First-principles data

compound & space group & system & theory & remark & result & measured \\
\hline
MgHg2Se2Te & Imm2 & - & r²SCAN & doubtful & directionally averaged lattice thermal conductivity κ$_{L}$ at room temperature 0.717 W/(m K); isotropic average of the lattice thermal conductivity tensor at room temperature in the absence of isotopic disorder 0.720 W/(m K) & - \\
orthorhombic Cu$_{2}$SiTe$_{3}$ & #36 & - & PET-OMAD-S (machine-learned potential) & doubtful & directionally averaged lattice thermal conductivity κ$_{L}$ at room temperature 5.093 W/(m K); isotropic average of the lattice thermal conductivity tensor at room temperature in the absence of isotopic disorder 5.203 W/(m K) & - \\
RuIn3 & P42/mnm & -1.2% biaxial strain in the (110) plane & PET-OMat-S (machine-learned potential) & - & directionally averaged lattice thermal conductivity κ$_{L}$ at room temperature 3.431 W/(m K); κ$_{L}$ (⊥ c, 300 K) 3.675 W/(m K); lattice contribution to the c-axis thermal conductivity at room temperature 2.943 W/(m K); isotropic average of the lattice thermal conductivity tensor at room temperature in the absence of isotopic disorder 3.443 W/(m K) & unstrained RuIn3 (P42/mnm): thermal conductivity = 2 W/(m K) (polycrystal, 290 K, steady state); unstrained RuIn3 (P42/mnm): thermal conductivity = 5.5 W/(m K) (300 K, less the electrons' part, lattice part) \\
tetragonal Ga$_{3}$P$_{2}$Sb & #119 & - & PET-OMat-S (machine-learned potential) & - & directionally averaged lattice thermal conductivity κ$_{L}$ at room temperature 19.41 W/(m K); κ$_{L}$ (⊥ c, 300 K) 22.54 W/(m K); isotropic average of the lattice thermal conductivity tensor at room temperature in the absence of isotopic disorder 20.02 W/(m K) & - \\
Al2CO & I-42d & -2% uniaxial strain along [100] & PET-OMAD-S (machine-learned potential) & - & directionally averaged lattice thermal conductivity κ$_{L}$ at room temperature 40.87 W/(m K); κ$_{L}$ (⊥ c, 300 K) 39.37 W/(m K); lattice contribution to the c-axis thermal conductivity at room temperature 43.87 W/(m K); isotropic average of the lattice thermal conductivity tensor at room temperature in the absence of isotopic disorder 40.94 W/(m K) & - \\
tetragonal Ga$_{2}$SbP & #115 & - & GGA-PBEsol & - & directionally averaged lattice thermal conductivity κ$_{L}$ at room temperature 23.15 W/(m K); κ$_{L}$ (⊥ c, 300 K) 24.53 W/(m K); lattice contribution to the c-axis thermal conductivity at room temperature 20.40 W/(m K); isotropic average of the lattice thermal conductivity tensor at room temperature in the absence of isotopic disorder 23.83 W/(m K) & - \\
tetragonal LiBeP & #129 & uniaxial [001] strain of +1.5% & PET-OMAD-S (machine-learned potential) & - & directionally averaged lattice thermal conductivity κ$_{L}$ at room temperature 9.303 W/(m K); κ$_{L}$ (⊥ c, 300 K) 11.66 W/(m K); lattice contribution to the c-axis thermal conductivity at room temperature 4.587 W/(m K); isotropic average of the lattice thermal conductivity tensor at room temperature in the absence of isotopic disorder 9.418 W/(m K) & - \\
famatinite Cu$_{3}$SbS$_{4}$ & #121 & - & PET-OMAD-S (machine-learned potential) & - & directionally averaged lattice thermal conductivity κ$_{L}$ at room temperature 6.118 W/(m K); κ$_{L}$ (⊥ c, 300 K) 6.240 W/(m K); lattice contribution to the c-axis thermal conductivity at room temperature 5.875 W/(m K); isotropic average of the lattice thermal conductivity tensor at room temperature in the absence of isotopic disorder 6.167 W/(m K) & thermal conductivity = 2.7 W/(m K) (famatinite, 300 K), thermal conductivity = 2.7 W/(m K) (300 K) \\
cubic BaF$_{2}$ & #225 & initially fluorite-type & PET-MAD-S 1.6 (machine-learned potential) & - & directionally averaged lattice thermal conductivity κ$_{L}$ at room temperature 8.308 W/(m K); isotropic average of the lattice thermal conductivity tensor at room temperature in the absence of isotopic disorder 8.330 W/(m K) & thermal conductivity = 0.12 W/(cm K) (fluorite, single crystal, 273 K) \\
tetragonal Al$_{3}$P$_{2}$As & #119 & at 1 gigapascals & PET-MAD-S 1.6 (machine-learned potential) & - & directionally averaged lattice thermal conductivity κ$_{L}$ at room temperature 58.30 W/(m K); κ$_{L}$ (⊥ c, 300 K) 65.84 W/(m K); isotropic average of the lattice thermal conductivity tensor at room temperature in the absence of isotopic disorder 58.30 W/(m K) & - \\
trigonal GaAl$_{3}$N$_{4}$ & #156 & - & PET-OMat-S (machine-learned potential) & - & directionally averaged lattice thermal conductivity κ$_{L}$ at room temperature 136.1 W/(m K); κ$_{L}$ (⊥ c, 300 K) 168.4 W/(m K); lattice contribution to the c-axis thermal conductivity at room temperature 71.62 W/(m K); isotropic average of the lattice thermal conductivity tensor at room temperature in the absence of isotopic disorder 141.4 W/(m K) & - \\
rhombohedral MgZn$_{2}$S$_{3}$ & #160 & - & PET-OMat-S+D3(BJ) (machine-learned potential) & - & directionally averaged lattice thermal conductivity κ$_{L}$ at room temperature 15.63 W/(m K); κ$_{L}$ (⊥ c, 300 K) 17.11 W/(m K); lattice contribution to the c-axis thermal conductivity at room temperature 12.67 W/(m K); isotropic average of the lattice thermal conductivity tensor at room temperature in the absence of isotopic disorder 16.31 W/(m K) & - \\
orthorhombic GaAl$_{2}$N$_{3}$ & #71 & at 6 gigapascals & PET-OMat-S+D3(BJ) (machine-learned potential) & - & directionally averaged lattice thermal conductivity κ$_{L}$ at room temperature 32.08 W/(m K); isotropic average of the lattice thermal conductivity tensor at room temperature in the absence of isotopic disorder 32.38 W/(m K) & - \\
hexagonal ScGaCu$_{2}$O$_{4}$ & #187 & periodic 2/2 multilayer & PET-MAD-S 1.6 (machine-learned potential) & - & directionally averaged lattice thermal conductivity κ$_{L}$ at room temperature 12.62 W/(m K); κ$_{L}$ (⊥ c, 300 K) 9.931 W/(m K); lattice contribution to the c-axis thermal conductivity at room temperature 17.99 W/(m K); isotropic average of the lattice thermal conductivity tensor at room temperature in the absence of isotopic disorder 12.75 W/(m K) & - \\
rhombohedral ScInN$_{2}$ & #166 & at 8 gigapascals & PET-MAD-S 1.6 (machine-learned potential) & - & directionally averaged lattice thermal conductivity κ$_{L}$ at room temperature 22.50 W/(m K); κ$_{L}$ (⊥ c, 300 K) 24.60 W/(m K); lattice contribution to the c-axis thermal conductivity at room temperature 18.29 W/(m K); isotropic average of the lattice thermal conductivity tensor at room temperature in the absence of isotopic disorder 22.53 W/(m K) & - \\
Ge2STe & Cm & -0.5% biaxial strain in the (001) plane & PET-MAD-S 1.6 (machine-learned potential) & doubtful: it relaxed to a cell whose proportions differ from the given one's by over 8% & directionally averaged lattice thermal conductivity κ$_{L}$ at room temperature 1.914 W/(m K); isotropic average of the lattice thermal conductivity tensor at room temperature in the absence of isotopic disorder 1.935 W/(m K) & - \\
NaS & P-6m2 & - & r²SCAN & - & directionally averaged lattice thermal conductivity κ$_{L}$ at room temperature 1.755 W/(m K); κ$_{L}$ (⊥ c, 300 K) 1.816 W/(m K); lattice contribution to the c-axis thermal conductivity at room temperature 1.635 W/(m K); isotropic average of the lattice thermal conductivity tensor at room temperature in the absence of isotopic disorder 1.756 W/(m K) & - \\
rhombohedral MgHgS$_{2}$ & #160 & - & r²SCAN & doubtful: two programs disagree under PBEsol & directionally averaged lattice thermal conductivity κ$_{L}$ at room temperature 3.333 W/(m K); lattice contribution to the c-axis thermal conductivity at room temperature 1.522 W/(m K); isotropic average of the lattice thermal conductivity tensor at room temperature in the absence of isotopic disorder 3.388 W/(m K) & - \\
alpha-AgGaO2 & R-3m & - & PET-OMAD-S+D3(BJ) (machine-learned potential) & - & directionally averaged lattice thermal conductivity κ$_{L}$ at room temperature 24.36 W/(m K); κ$_{L}$ (⊥ c, 300 K) 21.68 W/(m K); lattice contribution to the c-axis thermal conductivity at room temperature 29.72 W/(m K); isotropic average of the lattice thermal conductivity tensor at room temperature in the absence of isotopic disorder 24.73 W/(m K) & - \\
trigonal LiZnSBr & #156 & - & r²SCAN & - & directionally averaged lattice thermal conductivity κ$_{L}$ at room temperature 7.947 W/(m K); κ$_{L}$ (⊥ c, 300 K) 9.328 W/(m K); lattice contribution to the c-axis thermal conductivity at room temperature 5.184 W/(m K); isotropic average of the lattice thermal conductivity tensor at room temperature in the absence of isotopic disorder 8.228 W/(m K) & - \\
tetragonal RbLiCdTe$_{2}$ & #119 & - & r²SCAN & - & directionally averaged lattice thermal conductivity κ$_{L}$ at room temperature 0.876 W/(m K); κ$_{L}$ (⊥ c, 300 K) 1.075 W/(m K); lattice contribution to the c-axis thermal conductivity at room temperature 0.479 W/(m K); isotropic average of the lattice thermal conductivity tensor at room temperature in the absence of isotopic disorder 0.889 W/(m K) & - \\
cubic CdS & #216 & - & GGA-PBEsol & - & directionally averaged lattice thermal conductivity κ$_{L}$ at room temperature 15.60 W/(m K); isotropic average of the lattice thermal conductivity tensor at room temperature in the absence of isotopic disorder 16.44 W/(m K) & CdS (wurtzite, P63mc): thermal conductivity = 0.16 W/(cm K) (298 K) \\
3C-SiC & F-43m & +1.5% biaxial strain in the (111) plane & PET-OMat-S (machine-learned potential) & - & directionally averaged lattice thermal conductivity κ$_{L}$ at room temperature 354.9 W/(m K); κ$_{L}$ (⊥ c, 300 K) 344.1 W/(m K); lattice contribution to the c-axis thermal conductivity at room temperature 376.5 W/(m K); isotropic average of the lattice thermal conductivity tensor at room temperature in the absence of isotopic disorder 404.1 W/(m K) & unstrained SiC (β (3C), F-43m): thermal conductivity = 490 W/(m K) (single crystal, 300 K); unstrained SiC (β (cubic, 3C), F-43m): thermal conductivity = 5 W/(cm K); unstrained SiC (β, F-43m): thermal conductivity = 4.9 W/(cm K) \\
tetragonal Al$_{2}$PAs & #115 & at 2 gigapascals & PET-MAD-S 1.6+D3(BJ) (machine-learned potential) & - & directionally averaged lattice thermal conductivity κ$_{L}$ at room temperature 71.77 W/(m K); κ$_{L}$ (⊥ c, 300 K) 76.00 W/(m K); lattice contribution to the c-axis thermal conductivity at room temperature 63.32 W/(m K); isotropic average of the lattice thermal conductivity tensor at room temperature in the absence of isotopic disorder 71.77 W/(m K) & - \\
cubic Cd$_{3}$ZnS$_{4}$ & #215 & - & PET-MAD-S 1.6 (machine-learned potential) & - & directionally averaged lattice thermal conductivity κ$_{L}$ at room temperature 10.26 W/(m K); isotropic average of the lattice thermal conductivity tensor at room temperature in the absence of isotopic disorder 10.80 W/(m K) & - \\
tetragonal CuIn$_{3}$P$_{2}$Se$_{2}$ & #115 & - & GGA-PBEsol & doubtful: differences from other cells or methods may come from unequal k-meshes, smearings or other settings & directionally averaged lattice thermal conductivity κ$_{L}$ at room temperature 12.35 W/(m K); κ$_{L}$ (⊥ c, 300 K) 13.83 W/(m K); lattice contribution to the c-axis thermal conductivity at room temperature 9.387 W/(m K); isotropic average of the lattice thermal conductivity tensor at room temperature in the absence of isotopic disorder 12.43 W/(m K) & - \\
wurtzite CdSe & #186 & uniaxial [11$\bar{2}$0] strain of -0.75% & GGA-PBEsol & doubtful & directionally averaged lattice thermal conductivity κ$_{L}$ at room temperature 7.394 W/(m K); κ$_{L}$ (⊥ c, 300 K) 7.158 W/(m K); lattice contribution to the c-axis thermal conductivity at room temperature 7.866 W/(m K); isotropic average of the lattice thermal conductivity tensor at room temperature in the absence of isotopic disorder 7.591 W/(m K) & CdSe (hexagonal, P63mc): thermal conductivity = 6.9 W/(m K) (single crystal, along c, undoped); unstrained CdSe (P63mc): thermal conductivity = 9 W/(m K) (300 K, approximate); unstrained CdSe (hexagonal, point group 6mm, P63mc): thermal conductivity = 6.2 W/(m K) (single crystal, in the basal plane, 293 K) \\
ZnCdS2 & P-4m2 & - & GGA-PBEsol & doubtful & directionally averaged lattice thermal conductivity κ$_{L}$ at room temperature 14.95 W/(m K) & - \\
orthorhombic MgAgAsO$_{4}$ & #63 & - & r²SCAN & doubtful & directionally averaged lattice thermal conductivity κ$_{L}$ at room temperature 2.363 W/(m K); isotropic average of the lattice thermal conductivity tensor at room temperature in the absence of isotopic disorder 2.372 W/(m K) & - \\
tetragonal CdHgS$_{2}$ & #115 & periodic 4/4 multilayer & GGA-PBEsol & - & directionally averaged lattice thermal conductivity κ$_{L}$ at room temperature 1.694 W/(m K); κ$_{L}$ (⊥ c, 300 K) 1.898 W/(m K); lattice contribution to the c-axis thermal conductivity at room temperature 1.285 W/(m K); isotropic average of the lattice thermal conductivity tensor at room temperature in the absence of isotopic disorder 1.721 W/(m K) & - \\
cubic ZnTe & #216 & +2.25% isotropic strain within the (111) plane & r²SCAN & - & directionally averaged lattice thermal conductivity κ$_{L}$ at room temperature 12.53 W/(m K); κ$_{L}$ (⊥ c, 300 K) 12.04 W/(m K); lattice contribution to the c-axis thermal conductivity at room temperature 13.51 W/(m K); isotropic average of the lattice thermal conductivity tensor at room temperature in the absence of isotopic disorder 13.10 W/(m K) & unstrained ZnTe (F-43m): thermal conductivity = 0.18 W/(cm K), or 18 W/(m K) (300 K, lattice part); unstrained ZnTe (cubic, F-43m): thermal conductivity = 0.18 W/(cm K) (300 K) \\
zinc-blende ZnSe & - & uniaxial [110] strain of -0.5% & PET-OMat-S (machine-learned potential) & - & directionally averaged lattice thermal conductivity κ$_{L}$ at room temperature 16.07 W/(m K); isotropic average of the lattice thermal conductivity tensor at room temperature in the absence of isotopic disorder 16.94 W/(m K) & unstrained ZnSe (sphalerite, F-43m): thermal conductivity = 19 W/(m K) \\